First-principles data

Within DFT (PBEsol), Mg2GeSiO6 (Cc) (-2.4% biaxial strain in the (010) plane) is found to have a length of lattice vector a of 9.286 angstrom, a cell length b of 9.097 angstrom, a lattice constant c of 4.965 angstrom, a density of 3.971 g cm⁻³, an avg. NN distance r_NN of 1.743 angstrom and a minimum distance from Mg to its nearest neighbors of 1.979 angstrom.
BaCo2AsPO8 (R3) (-3% (0001) biaxial strain) was studied in DFT (PBE), where its length of lattice vector a equals 4.756 angstrom, its lattice constant c equals 25.46 angstrom, its density equals 4.885 g cm⁻³, its avg. NN distance r_NN equals 1.791 angstrom, its minimum distance from Co to its nearest neighbors equals 2.042 angstrom and its maximum distance from Co to its first-shell neighbors equals 2.098 angstrom.
ordered Hf0.75Zr0.25O2 (I-42m) (uniaxially strained by +1% along [001]) was studied in DFT (PBEsol), where its length of lattice vector a equals 5.030 angstrom, its lattice constant c equals 10.39 angstrom, its density equals 9.536 g cm⁻³, its avg. NN distance r_NN equals 2.055 angstrom, its minimum distance from Hf to its nearest neighbors equals 2.050 angstrom and its maximum distance from Hf to its first-shell neighbors equals 2.055 angstrom.
Within DFT (PBE), MnSnSe3 (R3) (-1% uniaxial strain along [0001]) is found to have a length of lattice vector a of 6.789 angstrom, a lattice constant c of 18.52 angstrom, a density of 5.533 g cm⁻³, an avg. NN distance r_NN of 2.587 angstrom, a minimum distance from Sn to its nearest neighbors of 2.795 angstrom and a maximum distance from Sn to its first-shell neighbors of 2.878 angstrom.
Within DFT (PBEsol), CoNiCu (I4mm) is found to have a length of lattice vector a of 2.465 angstrom, a lattice constant c of 10.57 angstrom, a density of 9.365 g cm⁻³, an avg. NN distance r_NN of 2.428 angstrom, a minimum distance from Cu to its nearest neighbors of 2.465 angstrom and a maximum distance from Cu to its first-shell neighbors of 2.518 angstrom.
Within DFT (PBEsol), ordered Mg0.5Zn0.5O (R-3m) (uniaxially strained by -2.25% along [0001]) is found to have a length of lattice vector a of 3.024 angstrom, a lattice constant c of 14.29 angstrom, a density of 5.356 g cm⁻³, an avg. NN distance r_NN of 2.104 angstrom, a minimum distance from O to its nearest neighbors of 2.095 angstrom and a maximum distance from O to its first-shell neighbors of 2.132 angstrom.
Within DFT (PBEsol), Ge2Si5 (Cm) (2 GPa) is found to have a length of lattice vector a of 16.83 angstrom, a cell length b of 3.872 angstrom, a lattice constant c of 9.457 angstrom, a density of 3.320 g cm⁻³, an avg. NN distance r_NN of 2.349 angstrom and a minimum distance from Si to its nearest neighbors of 2.331 angstrom.
Within DFT (PBE), Ti2CN (P3m1) (uniaxially strained by +1.2% along [0001]) is found to have a length of lattice vector a of 3.029 angstrom, a lattice constant c of 15.06 angstrom, a density of 5.070 g cm⁻³, an avg. NN distance r_NN of 2.138 angstrom, a minimum distance from Ti to its nearest neighbors of 2.125 angstrom and a maximum distance from Ti to its first-shell neighbors of 2.181 angstrom.
Within DFT (PBEsol), TiSi4C5 (R3m) is found to have a length of lattice vector a of 3.113 angstrom, a lattice constant c of 38.72 angstrom, a density of 3.376 g cm⁻³, an avg. NN distance r_NN of 1.901 angstrom, a minimum distance from C to its nearest neighbors of 1.881 angstrom and a maximum distance from C to its first-shell neighbors of 2.058 angstrom.
NaLaTi2O6 (Amm2) (+2.4% (010) biaxial strain) was studied in DFT (PBEsol), where its length of lattice vector a equals 7.980 angstrom, its cell length b equals 5.361 angstrom, its lattice constant c equals 5.577 angstrom, its density equals 4.923 g cm⁻³, its avg. NN distance r_NN equals 2.049 angstrom and its minimum distance from Na to its nearest neighbors equals 2.577 angstrom.
TiSi2O6 (C2) (-1% (100) biaxial strain) was studied in DFT (PBEsol), where its length of lattice vector a equals 9.428 angstrom, its cell length b equals 4.916 angstrom, its lattice constant c equals 5.631 angstrom, its density equals 2.546 g cm⁻³, its avg. NN distance r_NN equals 1.646 angstrom and its minimum distance from Ti to its nearest neighbors equals 1.801 angstrom.
Within DFT (PBEsol), Li4Ag2ZnGe (R3m) (uniaxially strained by +0.75% along [0001]) is found to have a length of lattice vector a of 4.367 angstrom, a lattice constant c of 21.57 angstrom, a density of 5.333 g cm⁻³, an avg. NN distance r_NN of 2.656 angstrom, a minimum distance from Ge to its nearest neighbors of 2.666 angstrom and a maximum distance from Ge to its first-shell neighbors of 2.699 angstrom.
Within DFT (PBEsol), Ti3GeO8 (Pm) (uniaxially strained by -1% along [010]) is found to have a length of lattice vector a of 5.780 angstrom, a cell length b of 3.689 angstrom, a lattice constant c of 8.918 angstrom, a density of 3.007 g cm⁻³, an avg. NN distance r_NN of 1.817 angstrom and a minimum distance from Ge to its nearest neighbors of 1.753 angstrom.
TiPt3S6Se2 (P3m1) (+2.4% (0001) biaxial strain) was studied in PBE+D3(BJ), where its length of lattice vector a equals 3.666 angstrom, its lattice constant c equals 19.38 angstrom, its density equals 7.240 g cm⁻³, its avg. NN distance r_NN equals 2.447 angstrom, its minimum distance from Se to its nearest neighbors equals 2.486 angstrom and its maximum distance from Se to its first-shell neighbors equals 2.492 angstrom.
Within r2SCAN meta-GGA, Ti3IrSi4 (Pm) (-1.6% (001) biaxial strain) is found to have a length of lattice vector a of 4.837 angstrom, a cell length b of 3.700 angstrom, a lattice constant c of 6.354 angstrom, a density of 6.548 g cm⁻³, an avg. NN distance r_NN of 2.447 angstrom and a minimum distance from Ir to its nearest neighbors of 2.447 angstrom.
Within DFT (PBE), MnFe2Pt2Co7 (Pmm2) is found to have a length of lattice vector a of 3.673 angstrom, a cell length b of 3.696 angstrom, a lattice constant c of 10.74 angstrom, a density of 11.04 g cm⁻³, an avg. NN distance r_NN of 2.513 angstrom and a minimum distance from Pt to its nearest neighbors of 2.593 angstrom.
Within PBE+D3(BJ), Hf2Zr2S3Se5 (P3m1) (+1% (0001) biaxial strain) is found to have a length of lattice vector a of 3.721 angstrom, a lattice constant c of 23.68 angstrom, a density of 6.026 g cm⁻³, an avg. NN distance r_NN of 2.618 angstrom, a minimum distance from S to its nearest neighbors of 2.548 angstrom and a maximum distance from S to its first-shell neighbors of 2.559 angstrom.
Pb2GaVO6 (P4/mmm) was studied in DFT (PBE), where its length of lattice vector a equals 3.908 angstrom, its lattice constant c equals 7.904 angstrom, its density equals 8.679 g cm⁻³, its avg. NN distance r_NN equals 2.067 angstrom, its minimum distance from Pb to its nearest neighbors equals 2.686 angstrom and its maximum distance from Pb to its first-shell neighbors equals 2.876 angstrom.
ErZn5 (P6/mmm) (uniaxially strained by -0.5% along [0001]) was studied in DFT (PBE) (remark: doubtful: the cells may be in different spin or electronic states, so their differences needn't come from the stated change), where its length of lattice vector a equals 5.345 angstrom, its density equals 7.871 g cm⁻³, its avg. NN distance r_NN equals 2.691 angstrom, its minimum distance from Er to its nearest neighbors equals 3.086 angstrom, its maximum distance from Er to its first-shell neighbors equals 3.403 angstrom and its ⟨ε_⊥⟩ equals 0.010 %. As measured, unstrained ErZn5 (P6/mmm) has a = 5.388, c = 4.185 Å (diffraction).
Within PBE+D3(BJ), HfTiBr5Cl3 (P1) (-3% (001) biaxial strain) is found to have a length of lattice vector a of 6.015 angstrom, a cell length b of 6.169 angstrom, a lattice constant c of 7.861 angstrom, a density of 4.322 g cm⁻³, an avg. NN distance r_NN of 2.400 angstrom and a minimum distance from Cl to its nearest neighbors of 2.189 angstrom.
Within DFT (PBEsol), ordered Sn0.25Si0.25Ge0.5 (P63mc) is found to have a length of lattice vector a of 4.123 angstrom, a lattice constant c of 13.55 angstrom, a density of 4.861 g cm⁻³, an avg. NN distance r_NN of 2.479 angstrom, a minimum distance from Ge to its nearest neighbors of 2.426 angstrom and a maximum distance from Ge to its first-shell neighbors of 2.635 angstrom.
Within r2SCAN meta-GGA, ZrSiC2 (P3m1) is found to have a length of lattice vector a of 3.316 angstrom, a lattice constant c of 16.80 angstrom, a density of 4.462 g cm⁻³ and an avg. NN distance r_NN of 1.995 angstrom.
AlB2As3 (P-3m1) (3 GPa) was studied in PBE+D3(BJ), where its length of lattice vector a equals 3.331 angstrom, its lattice constant c equals 19.32 angstrom, its density equals 4.890 g cm⁻³, its avg. NN distance r_NN equals 2.066 angstrom, its minimum distance from Al to its nearest neighbors equals 2.100 angstrom and its maximum distance from Al to its first-shell neighbors equals 2.100 angstrom.
B1 LiH was studied in DFT (PBEsol), where its length of lattice vector a equals 3.981 angstrom, its density equals 0.837 g cm⁻³, its avg. NN distance r_NN equals 1.990 angstrom, its minimum distance from Li to its nearest neighbors equals 1.990 angstrom and its maximum distance from Li to its first-shell neighbors equals 1.990 angstrom. When LiH (Fm-3m) is measured, a = 4.083 Å (298 K, X-ray diffraction) and the density is 0.77 g/cm³ (rock salt, X-ray density).
LaAlO3 (I4/mcm) (uniaxially strained by +1% along [001]) was studied in DFT (PBE), where its length of lattice vector a equals 5.381 angstrom, its lattice constant c equals 7.761 angstrom, its density equals 6.323 g cm⁻³, its avg. NN distance r_NN equals 2.048 angstrom, its minimum distance from O to its nearest neighbors equals 1.921 angstrom and its maximum distance from O to its first-shell neighbors equals 1.940 angstrom. In the lab, unstrained LaAlO3 (rhombohedral perovskite, R-3c) shows a density of 6.51 g/cm³.
SnCSi2O8 (C2) (+3% (010) biaxial strain) was studied in DFT (PBE), where its length of lattice vector a equals 6.766 angstrom, its cell length b equals 6.433 angstrom, its lattice constant c equals 7.342 angstrom, its density equals 3.273 g cm⁻³, its avg. NN distance r_NN equals 1.568 angstrom and its minimum distance from Sn to its nearest neighbors equals 1.965 angstrom.
Within DFT (PBEsol), ordered W0.5Mo0.5O3 (P4mm) (+1% (001) biaxial strain) is found to have a length of lattice vector a of 5.357 angstrom, a lattice constant c of 3.930 angstrom, a density of 5.533 g cm⁻³, an avg. NN distance r_NN of 1.827 angstrom, a minimum distance from O to its nearest neighbors of 1.721 angstrom and a maximum distance from O to its first-shell neighbors of 1.914 angstrom.
GaAlO3 (R3c) (uniaxially strained by -3% along [0001]) was studied in DFT (PBE), where its length of lattice vector a equals 4.971 angstrom, its lattice constant c equals 12.95 angstrom, its density equals 5.204 g cm⁻³, its avg. NN distance r_NN equals 1.895 angstrom, its minimum distance from O to its nearest neighbors equals 1.887 angstrom and its maximum distance from O to its first-shell neighbors equals 2.112 angstrom.
Within DFT (PBEsol), Ta3Nb3CN2 (P3m1) is found to have a length of lattice vector a of 3.102 angstrom, a lattice constant c of 14.51 angstrom, a density of 11.83 g cm⁻³, an avg. NN distance r_NN of 2.162 angstrom, a minimum distance from Ta to its nearest neighbors of 2.149 angstrom and a maximum distance from Ta to its first-shell neighbors of 2.173 angstrom.
Sr2NdMn2O7 (I4/mmm) was studied in PBE+U, where its length of lattice vector a equals 3.901 angstrom and its lattice constant c equals 20.13 angstrom.
ordered Sc0.6In0.4N (R-3m) (uniaxially strained by -2.4% along [0001]) was studied in DFT (PBEsol), where its length of lattice vector a equals 3.251 angstrom, its lattice constant c equals 37.98 angstrom, its density equals 6.229 g cm⁻³, its avg. NN distance r_NN equals 2.246 angstrom, its minimum distance from In to its nearest neighbors equals 2.303 angstrom and its maximum distance from In to its first-shell neighbors equals 2.304 angstrom.
collapsed tetragonal CaFe2As2 was studied in DFT (PBEsol), where its length of lattice vector a equals 3.930 angstrom, its lattice constant c equals 10.19 angstrom, its density equals 6.364 g cm⁻³ and its avg. NN distance r_NN equals 2.445 angstrom. Measurements on CaFe2As2 (I4/mmm) find a = 3.886, c = 11.714 Å (tetragonal ThCr2Si2-type, powder X-ray diffraction).